First-principles data

SrPbTi$_{2}$O$_{6}$ (space group P4mm); GGA-PBEsol; volume: 12.1 A^3/atom
Ni2SeO (space group P4/mmm); PW91 (remark: doubtful; without LO-TO splitting); maximum zone-center phonon frequency (no LO-TO splitting): 317 cm^-1
α-quartz SiO$_{2}$ (space group P3$_{2}$21), -1.5% isotropic strain within the (0001) plane; GGA-PBEsol; volume: 12.6 A^3/atom; vs expt.: unstrained SiO2 (P3121): volume = 12.58 Å³/atom (diffraction)
YAl$_{2}$Ge$_{2}$ (space group P-3m1); GGA-PBE; volume: 21.2 A^3/atom; vs expt.: volume = 20.52 Å³/atom (diffraction)
As2SbTe2S (space group P-3m1); r²SCAN; volume: 25.0 A^3/atom
GeTe (space group P6$_{3}$/mmc); HSEsol; calculated energy gap: 0.00 eV; vs expt.: GeTe (R3m): optical gap = 0.8 eV (crystalline, approximate absorption edge, probably Burstein-shifted above the true gap)
Zr$_{2}$WMoN$_{4}$ (space group Cm), +1% isotropic strain within the (001) plane; LAK; density of states within about 0.2 eV of the Fermi energy: 0.273 states/eV per atom
Ge$_{7}$C (space group P-43m); SevenNet-l3i5 (machine-learned potential); arithmetic mean of the Voigt and Reuss shear moduli: 19.66 GPa; aggregate Young's modulus Y (VRH): 53.32 GPa; elastic stiffness constant C$_{11}$: 81.95 GPa; elastic stiffness constant C$_{12}$: 51.76 GPa; elastic stiffness constant C$_{44}$: 23.46 GPa